| crystal | space group | case | functional | remark | result | experiment |
|---|---|---|---|---|---|---|
| beta-Si3N4 | P63/m | -3% uniaxial strain along [1-100] | CHGNet 0.3.0 (machine-learned potential) | - | lowest optical phonon at the zone centre (negative if imaginary) 135.7 cm⁻¹ | - |
| Y4O3S3 | P2/m | - | DFT-LDA | - | calculated band gap 0.7 eV | - |
| monoclinic NbVMoO8 | #8 | +1% [001] uniaxial strain | r²SCAN | - | lattice constant a 19.97 Å; lattice constant b 3.725 Å; lattice constant c 4.002 Å; density 4.104 g/cm³; mean distance to the nearest neighbour 1.777 Å; shortest distance from V to its first shell of neighbours 1.606 Å | - |
| ordered W0.5Mo0.5Te2 | - | 2D sheet, strained -1% along both in-plane axes | PBE0@PBE | - | ionization energy 5.3 eV | - |
| monoclinic WMo2N3 | #8 | - | GGA-PBE | - | volume 10 Å³/atom | - |
| HfZrSi2 | P21/c | -3% uniaxial strain along [001] | GGA-PBEsol | - | lattice constant a 6.490 Å; lattice constant b 6.951 Å; lattice constant c 6.259 Å; density 8.072 g/cm³; mean distance to the nearest neighbour 2.534 Å; shortest distance from Hf to its first shell of neighbours 2.670 Å | - |
| monoclinic ordered Si0.5Ge0.125Sn0.375 | #3 | -1% (001) biaxial strain | revPBE | - | density of states within about 0.2 eV of the Fermi level 0.023 states/eV per atom | - |
| zinc-blende ZnS | #216 | - | Stillinger-Weber (force field) | - | shear modulus (Hill average) 21.84 GPa; Young's modulus (Hill average) 59.99 GPa; elastic constant C11 104.5 GPa; elastic constant C12 66.17 GPa; elastic constant C44 23.81 GPa; Poisson's ratio (Hill average) 0.373 | shear modulus 32.3 GPa (sphalerite), Young's modulus 74 GPa (polycrystal, CVD, treated at high temperature and pressure), C11 104 GPa (cubic, single crystal), C12 65.3 GPa (cubic, 293 K), C44 46.1 GPa (at room temperature, on a single crystal), Poisson's ratio 0.29 (sphalerite, CVD material) |
| rhombohedral Bi2FeAlO6 | #146 | - | r²SCAN | not the ground state | net magnetic moment 0.5 μB/atom | - |
| GeSi2O6 | C2 | -1% uniaxial strain along [100] | GGA-PBE | - | volume 14 Å³/atom | - |
| w-boron nitride | - | - | non-SCC DFTB (tight binding) | - | volume 6 Å³/atom | BN (F-43m): volume 5.91 Å³/atom (diffraction) |
| monoclinic LiAgCO3 | #14 | P21 configuration, 83% heteroatomic pairs | GGA-PBEsol | - | density 4.109 g/cm³; mean distance to the nearest neighbour 1.542 Å; lattice constant a 5.277 Å; lattice constant b 9.137 Å; lattice constant c 6.960 Å; β of the conventional cell 122.6 ° | - |
| orthorhombic GaAl2B2As5 | #44 | - | MACE-MPA-0+D3(BJ) (machine-learned potential) | - | lowest optical phonon at the zone centre (negative if imaginary) 64.15 cm⁻¹ | - |
| rhombohedral LaAgO2 | #166 | +1% [0001] uniaxial strain | GGA-PBEsol | - | lattice constant a 3.783 Å; lattice constant c 18.37 Å; density 6.100 g/cm³; mean distance to the nearest neighbour 2.123 Å; shortest distance from La to its first shell of neighbours 2.418 Å; longest distance from La to its first shell of neighbours 2.418 Å | - |
| Ge5Si7 | Cm | - | DFT-LDA | - | hole mass (harmonic mean over directions) 0.158 m_e | - |
| monoclinic CdSn5S6 | #6 | +1.5% biaxial strain parallel to (010), zero out-of-plane strain | r²SCAN | - | calculated band gap 0.8 eV | - |
| hexagonal ordered ScIn0.5Al0.5O3 | #187 | - | GGA-PBEsol | - | volume 12 Å³/atom | - |
| bcc tungsten | - | - | GGA-PBE | - | bulk modulus 305 GPa | bulk modulus 310 GPa (soft) |
| orthorhombic silicon dioxide (SiO2) | #33 | +3.6% [001] uniaxial strain | Tersoff (force field) | - | energy relative to the unstrained cell 6.064 meV/atom; uniaxial stress, positive in tension 3.555 GPa | - |
| orthorhombic AgSe | #66 | - | PET-OMAD-S (machine-learned potential) | - | formation energy 0.0 eV/atom | - |
| wurtzite aluminum nitride | - | +0.5% (10-10) biaxial strain | GGA-PBEsol | - | calculated band gap 3.9 eV | unstrained AlN (2H wurtzite, P63mc): band gap 6.3 eV (direct) |
| CoIr3Sn4 | R3 | - | GGA-PBE | - | calculated band gap 0.0 eV | - |
| SrZnO2 | P3m1 | at 0.5 GPa | GLLB-SC | - | mean electron effective mass 0.35 m_e | - |
| orthorhombic W3MnB2C | #63 | - | GGA-PBE | - | largest spin moment on one atom 1.010 μB | - |
| tetragonal Cs2AgBiSb2 | #115 | - | RPBE | - | lowest optical phonon at the zone centre (negative if imaginary) 38.91 cm⁻¹ | - |
| orthorhombic ordered Cd0.5Zn0.5S0.5Se0.5 | #25 | +0.8% [001] uniaxial strain | Stillinger-Weber (force field) | - | energy relative to the unstrained cell 0.350 meV/atom; uniaxial stress, positive in tension 0.597 GPa | - |
| ordered W0.5Mo0.5O3 | - | 2D sheet, strained -1.2% along both in-plane axes | GGA-PBE | doubtful | work function 7.9 eV | - |
| wurtzite cadmium sulphide | - | +2.4% [0001] uniaxial strain | HSE06@PBE | - | calculated smallest direct gap 2.041 eV | unstrained CdS (hexagonal, P63mc): band gap 2.42 eV |
| trigonal ordered AlAs0.5Sb0.5 | #156 | - | PET-MAD-S 1.6 (machine-learned potential) | - | lowest optical phonon at the zone centre (negative if imaginary) 63.49 cm⁻¹ | - |
| orthorhombic magnesium germanium nitride | - | -1.5% (001) biaxial strain | GGA-PBE | - | lowest optical phonon at the zone centre (negative if imaginary) 154.4 cm⁻¹; mean electronic relative permittivity 4.968; long-wavelength refractive index (mean over directions) 2.229 | - |
| tetragonal Pb2MgH6 | #139 | - | GGA-PBEsol | - | density 6.936 g/cm³; mean distance to the nearest neighbour 2.090 Å; lattice constant a 4.137 Å | - |
| rhombohedral gallium(III) phosphide (GaP) | #166 | +2.4% (0001) biaxial strain | HSE06@PBE | - | calculated smallest direct gap 1.602 eV | unstrained GaP (sphalerite, F-43m): smallest direct gap 2.9 eV |